Simulation summary

crystal & symmetry & system & functional & remark & result & observed \\
\hline
MgTiTa$_2$O$_8$ & C2 & titanium-site aluminum ($\mathrm{Al_{Ti}}$), 1-in-4 replacement & r²SCAN & - & unit-cell parameter a 6.617 Å; cell length b 10.49 Å; unit cell dimension c 4.832 Å; mean dopant-site bond length (CN = 4) 1.821 Å; ΔV/V (per-atom volumes) -0.560 % & - \\
SrAg3Ga2 & P-1 & - & GGA-PBEsol & - & unit-cell parameter a 4.296 Å; cell length b 7.861 Å; unit cell dimension c 8.442 Å & - \\
La$_2$Ni$_4$GeP$_3$ & P$\bar{4}$m2 & germanium-site silicon ($\mathrm{Si_{Ge}}$), 1-in-4 replacement & r²SCAN & - & unit-cell parameter a 4.073 Å; unit cell dimension c 9.433 Å; mean dopant-site bond length (CN = 4) 2.293 Å; ΔV/V (per-atom volumes) -0.429 % & - \\
RhSbO4 & P21/c & - & r²SCAN & - & unit-cell parameter a 5.563 Å; cell length b 4.633 Å; unit cell dimension c 5.624 Å; cell angle beta (conventional cell) 112.2 degrees & - \\
RuAuZn2 & P4/mmm & - & r²SCAN & - & unit-cell parameter a 4.113 Å; unit cell dimension c 3.375 Å & - \\
Ho-Ni-Au compound HoNi4Au & F-43m & - & GGA-PBEsol & - & unit-cell parameter a 6.854 Å & a = 6.999 Å (MgSnCu4 type, X-ray powder diffraction) \\
CaAu$_2$ & Imma & - & GGA-PBEsol & - & unit-cell parameter a 4.585 Å; cell length b 6.981 Å; unit cell dimension c 8.147 Å & a = 4.6, b = 7.085, c = 8.055 Å (diffraction, on the paper's own axes) \\
Cd2HfSnO6 & R3 & Bi substituting for Sn, 1 in 4 & r²SCAN & - & unit-cell parameter a 5.566 Å; unit cell dimension c 14.34 Å; mean dopant-site bond length (CN = 6) 2.205 Å; ΔV/V (per-atom volumes) 2.041 % & - \\
Cs$_2$CdNiF$_6$ & Fm$\bar{3}$m & - & GGA-PBEsol & not the ground state & unit-cell parameter a 8.589 Å & - \\
MgMnIn$_4$S$_8$ & R3m & indium-site mercury ($\mathrm{Hg_{In}}$) (4-fold site), 1-in-8 replacement & GGA-PBEsol & not the ground state & unit-cell parameter a 7.594 Å; unit cell dimension c 18.32 Å; mean dopant-site bond length (CN = 4) 2.543 Å; ΔV/V (per-atom volumes) -0.675 % & - \\
2H-molybdenum ditelluride & P6$_3$/mmc & molybdenum-site lithium ($\mathrm{Li_{Mo}}$), 1-in-8 replacement & r²SCAN+rVV10 & - & unit-cell parameter a 3.565 Å; unit cell dimension c 14.26 Å; mean dopant-site bond length (CN = 6) 2.829 Å; ΔV/V (per-atom volumes) 1.849 % & - \\
Zr$_3$Se$_2$Te$_4$ & P$\bar{3}$m1 & - & r²SCAN+D3(BJ) & - & unit-cell parameter a 3.906 Å; unit cell dimension c 19.70 Å & - \\
ordered Sc$_{0.25}$In$_{0.25}$Ga$_{0.5}$N & C2/m & gallium-site silicon ($\mathrm{Si_{Ga}}$), 1-in-8 replacement & r²SCAN & - & unit-cell parameter a 10.36 Å; cell length b 3.107 Å; unit cell dimension c 5.357 Å; mean dopant-site bond length (CN = 6) 2.005 Å; ΔV/V (per-atom volumes) -0.665 % & - \\
Ca$_3$ZnN & Pm$\bar{3}$m & nitrogen-site arsenic ($\mathrm{As_{N}}$), 1-in-8 replacement & r²SCAN & - & unit-cell parameter a 4.949 Å; mean dopant-site bond length (CN = 6) 2.739 Å; ΔV/V (per-atom volumes) 5.003 % & - \\
LiNbO3-type lithium tantalate & - & lithium-site boron ($\mathrm{B_{Li}}$), 1-in-8 replacement & r²SCAN & - & unit-cell parameter a 5.077 Å; unit cell dimension c 13.97 Å; mean dopant-site bond length (CN = 6) 2.155 Å; ΔV/V (per-atom volumes) -1.055 % & - \\
GaS & R-3m & Pb substituting for S, 1 in 14 & HSE06+D3 & - & unit-cell parameter a 3.674 Å; unit cell dimension c 23.17 Å; mean dopant-site bond length (CN = 3) 2.576 Å; ΔV/V (per-atom volumes) 2.638 % & - \\